When YAlN2 (P-4m2) is calculated with DFT (PBEsol), the density is 4.309 g/cm³, the mean distance to the nearest neighbour is 2.025 Å, the lattice constant a is 3.405 Å, the lattice constant c is 4.783 Å and the mean distance from the Al site to its 4 nearest neighbours is 1.962 Å.
We ran DFT (PBEsol) on rock-salt SnP (+4.5% uniaxial strain parallel to [001]) and found that its density is 5.750 g/cm³, its mean distance to the nearest neighbour is 2.739 Å, its shortest distance from P to its first shell of neighbours is 2.739 Å, its longest distance from P to its first shell of neighbours is 2.881 Å and its mean transverse strain is -0.669 %. Measurements on SnP (NaCl type, Fm-3m) find a density of 5.86 g/cm³ (high-pressure phase quenched to ambient, powder X-ray diffraction).
When In2Al2P3Bi (Pm, No. 6) is calculated with DFT (PBEsol), the density is 4.790 g/cm³, the mean distance to the nearest neighbour is 2.486 Å, the lattice constant a is 7.192 Å, the lattice constant b is 4.115 Å, the lattice constant c is 7.264 Å and the β of the conventional cell is 109.2 °.
When AlB2-type WB2 is calculated with DFT (PBEsol), the density is 13.10 g/cm³, the mean distance to the nearest neighbour is 1.960 Å, the lattice constant a is 3.013 Å, the lattice constant c is 3.313 Å and the mean distance from the W site to its 12 nearest neighbours is 2.402 Å. Experimentally, WB2 (P6/mmm) has a = 3.02, c = 3.05 Å (AlB2 type). Experimentally, WB2 (hexagonal) has a density of 12.75 g/cm³.
We ran DFT (PBEsol) on MnS (P63/mmc, No. 194) (remark: not the ground state) and found that its density is 5.818 g/cm³, its mean distance to the nearest neighbour is 2.320 Å, its lattice constant a is 3.172 Å, its lattice constant c is 5.698 Å and its mean distance from the Mn site to its 6 nearest neighbours is 2.320 Å. In the lab, MnS (Fm-3m) shows a density of 3990 kg/m³ (298 K).
We ran DFT (PBE) on ordered Mg0.5Cd0.25Zn0.25S (Cm, No. 8) and found that its density is 3.193 g/cm³, its mean distance to the nearest neighbour is 2.423 Å, its lattice constant a is 14.83 Å, its lattice constant b is 4.030 Å, its lattice constant c is 6.975 Å and its β of the conventional cell is 117.7 °.
We ran r2SCAN+D3(BJ) on PbZrBr6 (P312, No. 149) and found that its density is 4.600 g/cm³, its mean distance to the nearest neighbour is 2.686 Å, its lattice constant a is 7.171 Å, its lattice constant c is 6.305 Å and its mean distance from the Zr site to its 6 nearest neighbours is 2.641 Å.
We ran DFT (PBE) on B1 PbTe (biaxially strained by -0.5% in the (110) plane) and found that its density is 7.920 g/cm³, its mean distance to the nearest neighbour is 3.265 Å, its shortest distance from Te to its first shell of neighbours is 3.265 Å, its longest distance from Te to its first shell of neighbours is 3.279 Å and its strain normal to the (110) plane is 0.336 %. In experiments on unstrained PbTe (Fm-3m), the density is 8.16 g/cm³ (given as specific gravity).
We ran DFT-LDA on ordered Hg0.5Zn0.5O (R3m, No. 160) and found that its density is 9.011 g/cm³, its mean distance to the nearest neighbour is 1.986 Å, its lattice constant a is 3.278 Å, its lattice constant c is 17.70 Å and its mean distance from the O site to its 4 nearest neighbours is 2.098 Å.
We ran rev-vdW-DF2 on InBN2 (P-6m2, No. 187) and found that its density is 5.278 g/cm³, its mean distance to the nearest neighbour is 1.895 Å, its lattice constant a is 3.282 Å and its mean distance from the In site to its 3 nearest neighbours is 1.895 Å.
We ran r2SCAN meta-GGA on ordered NaTa0.5Nb0.5O3 (P4/mmm, No. 123) (at a pressure of 12 GPa) and found that its density is 5.908 g/cm³ and its mean distance to the nearest neighbour is 2.099 Å.
When InGaNSb (Pmm2, No. 25) is calculated with r2SCAN meta-GGA, the density is 6.323 g/cm³, the mean distance to the nearest neighbour is 2.219 Å, the lattice constant a is 3.306 Å, the lattice constant b is 4.221 Å, the lattice constant c is 6.029 Å and the mean distance from the N site to its 4 nearest neighbours is 2.125 Å.
When NiPd (R-3m) is calculated with DFT (PBE), the density is 10.27 g/cm³, the mean distance to the nearest neighbour is 2.629 Å, the lattice constant a is 2.698 Å, the lattice constant c is 12.71 Å and the mean distance from the Ni site to its 12 nearest neighbours is 2.663 Å.
We ran DFT (PBE) on ZrSiO4 (F-43m) and found that its density is 2.136 g/cm³, its mean distance to the nearest neighbour is 1.688 Å, its lattice constant a is 8.291 Å and its mean distance from the Zr site to its 4 nearest neighbours is 1.955 Å. When ZrSiO4 (zircon (high), I41/amd) is measured, the density is 4.68 g/cm³.
When MgCu2-type SrAl2 is calculated with DFT (PBE), the density is 3.302 g/cm³, the mean distance to the nearest neighbour is 3.099 Å, the lattice constant a is 8.289 Å and the mean distance from the Sr site to its 16 nearest neighbours is 3.475 Å. As measured, it has a = 8.325 Å. As measured, SrAl2 (orthorhombic, Imma) has a density of 3.12 g/cm³.
When SnGe2O6 (C222, No. 21) is calculated with DFT (PBE), the density is 3.537 g/cm³, the lattice constant a is 5.532 Å, the lattice constant b is 9.891 Å and the lattice constant c is 6.178 Å.
We ran DFT (PBE) on NaLiB2O4 (I-4) (I-4 order with 33% unlike pairs) and found that its density is 2.953 g/cm³, its mean distance to the nearest neighbour is 1.656 Å, its lattice constant a is 4.476 Å and its lattice constant c is 19.45 Å.
We ran DFT (PBEsol) on Pb2SeTe (R-3m) and found that its density is 8.413 g/cm³, its mean distance to the nearest neighbour is 3.096 Å, its lattice constant a is 4.426 Å, its lattice constant c is 21.68 Å and its mean distance from the Pb site to its 6 nearest neighbours is 3.131 Å.
When NaBiPI (R3m) is calculated with DFT (PBEsol), the density is 5.644 g/cm³, the mean distance to the nearest neighbour is 2.916 Å, the lattice constant a is 4.128 Å, the lattice constant c is 23.32 Å and the mean distance from the Na site to its 6 nearest neighbours is 3.080 Å.
When K2VNbO6 (Fm-3m) is calculated with r2SCAN meta-GGA, the density is 4.475 g/cm³, the mean distance to the nearest neighbour is 2.077 Å, the lattice constant a is 7.787 Å and the mean distance from the K site to its 12 nearest neighbours is 2.753 Å.
We ran DFT (PBEsol) on NaBaSnBiO6 (F-43m, No. 216) and found that its density is 6.797 g/cm³, its mean distance to the nearest neighbour is 2.232 Å, its lattice constant a is 8.295 Å and its mean distance from the Sn site to its 6 nearest neighbours is 2.052 Å.
When CsCl-type RuSi (Pm-3m, No. 221) (biaxially strained by -2% in the (001) plane) is calculated with DFT (PBEsol), the density is 8.904 g/cm³, the mean distance to the nearest neighbour is 2.502 Å, the shortest distance from Si to its first shell of neighbours is 2.502 Å, the longest distance from Si to its first shell of neighbours is 2.502 Å and the strain normal to the (001) plane is 1.269 %. Experimentally, unstrained RuSi (β, B2, Pm-3m) has a density of 8.5 g/cm³.
When BSc2N3 (P3m1, No. 156) is calculated with DFT (PBEsol), the density is 3.433 g/cm³, the mean distance to the nearest neighbour is 1.827 Å, the lattice constant a is 3.178 Å, the lattice constant c is 7.895 Å and the mean distance from the Sc site to its 4 nearest neighbours is 2.039 Å.
We ran DFT (PBE) on HfTiCN (P3m1) and found that its density is 9.438 g/cm³, its mean distance to the nearest neighbour is 2.209 Å, its lattice constant a is 3.102 Å, its lattice constant c is 5.328 Å and its mean distance from the Ti site to its 6 nearest neighbours is 2.198 Å.
When ordered PbGeSe0.5Te1.5 (Pmmm, No. 47) is calculated with r2SCAN meta-GGA, the density is 7.110 g/cm³, the mean distance to the nearest neighbour is 3.061 Å, the lattice constant a is 4.366 Å, the lattice constant b is 6.252 Å, the lattice constant c is 8.739 Å and the mean distance from the Ge site to its 6 nearest neighbours is 3.101 Å.
When RuGe (Pm-3m, No. 221) is calculated with DFT (PBEsol), the density is 10.64 g/cm³, the mean distance to the nearest neighbour is 2.602 Å, the lattice constant a is 3.004 Å and the mean distance from the Ge site to its 8 nearest neighbours is 2.602 Å.
When InAgO (Cmme, No. 67) is calculated with DFT-LDA, the density is 7.732 g/cm³, the mean distance to the nearest neighbour is 2.132 Å, the lattice constant a is 6.853 Å, the lattice constant b is 8.644 Å, the lattice constant c is 3.461 Å and the mean distance from the Ag site to its 2 nearest neighbours is 2.084 Å.
We ran DFT (PBEsol) on LaBiAl2O6 (P42/mcm, No. 132) and found that its density is 7.700 g/cm³, its mean distance to the nearest neighbour is 2.016 Å, its lattice constant a is 5.309 Å and its lattice constant c is 7.618 Å.
When YLuSc2O6 (I-42m) is calculated with DFT (PBE), the density is 5.994 g/cm³, the mean distance to the nearest neighbour is 2.105 Å, the lattice constant a is 5.613 Å, the lattice constant c is 7.910 Å and the mean distance from the Sc site to its 6 nearest neighbours is 2.063 Å.
We ran DFT (PBEsol) on YTaO4 (P-4m2, No. 115) and found that its density is 8.225 g/cm³, its mean distance to the nearest neighbour is 2.094 Å, its lattice constant a is 3.553 Å and its mean distance from the Y site to its 4 nearest neighbours is 2.170 Å. Experimentally, YTaO4 (phase not stated) has a density of 7.5 g/cm³ (Nb-activated phosphor).
When Sr3FeN3 (P63/m, No. 176) is calculated with DFT (PBEsol) (remark: not the ground state), the density is 4.648 g/cm³, the mean distance to the nearest neighbour is 2.116 Å, the lattice constant a is 7.528 Å, the lattice constant c is 5.251 Å and the mean distance from the Fe site to its 3 nearest neighbours is 1.731 Å.
We ran rev-vdW-DF2 on AlPN2 (Pmma, No. 51) and found that its density is 3.017 g/cm³, its mean distance to the nearest neighbour is 1.747 Å, its lattice constant a is 5.723 Å, its lattice constant b is 3.330 Å, its lattice constant c is 4.965 Å and its mean distance from the P site to its 3 nearest neighbours is 1.742 Å.